DFT results

Compound & Symmetry & System & measured & Method & Remark & Result \\
\hline
calcite-type BO$_3$V & R-3c & - & - & revTPSS & - & largest atomic spin magnetic moment 1.877 Bohr magnetons \\
Ba$_3$FeO$_6$Sc & R-3c & - & - & PBE+U & - & largest atomic spin magnetic moment 4.230 Bohr magnetons \\
GdNi$_9$Pb$_2$ & P4/mbm & - & - & PBE+U & - & largest atomic spin magnetic moment 6.900 Bohr magnetons \\
Ba2TiRuO6 & P4/mmm & at 6 GPa & - & GGA-PBE & doubtful & largest atomic spin magnetic moment 0.421 Bohr magnetons \\
AsBeClMn & Cm & - & - & LDA & - & largest atomic spin magnetic moment 4.170 Bohr magnetons \\
CdFe$_2$O$_4$ & I4$_1$/amd & - & - & MS2 & - & largest atomic spin magnetic moment 1.031 Bohr magnetons \\
Ba$_3$HgMnO$_6$ & R-3c & - & - & PBE+U & - & largest atomic spin magnetic moment 3.170 Bohr magnetons \\
BaCrNbO$_6$Pb & F-43m & - & - & PBE0 & - & largest atomic spin magnetic moment 2.821 Bohr magnetons \\
Ni$_3$O$_6$Te & R3 & - & ordered moment = 2.03 μB (for Ni, neutron powder diffraction) & PBE0 & - & largest atomic spin magnetic moment 1.717 Bohr magnetons \\
Se$_5$VW & Pmn2$_1$ & external pressure of 2.5 GPa & - & GGA-PBEsol & - & largest atomic spin magnetic moment 0.879 Bohr magnetons \\
Br$_2$Ni & - & 2D form & - & PW91+U & - & largest atomic spin magnetic moment 1.665 Bohr magnetons \\
NiPS3 & C2/m & - & ordered moment = 1.05 μB (monoclinic layered honeycomb, for Ni, quoted from earlier experiment) & MS2 & - & largest atomic spin magnetic moment 1.421 Bohr magnetons \\
CrLi$_2$Mn$_2$O$_7$ & P-1 & - & - & r²SCAN & - & largest atomic spin magnetic moment 2.940 Bohr magnetons \\
GeNdSi & Imma & (001) in-plane biaxial strain of -3% & - & r²SCAN & - & largest atomic spin magnetic moment 2.898 Bohr magnetons \\
La$_4$Ni$_3$Sn$_8$ & Pmm2 & - & - & GGA-PBE & - & largest atomic spin magnetic moment 0.000 Bohr magnetons \\
CdCl$_4$Mn & - & 2D form, strained +1.2% along both in-plane axes & - & PBEsol+U & - & largest atomic spin magnetic moment 4.647 Bohr magnetons; strain energy E$_s$ 1.382 meV atom⁻¹; average in-plane stress σ$_{2D}$ (+ tensile, − compressive) 0.498 N/m \\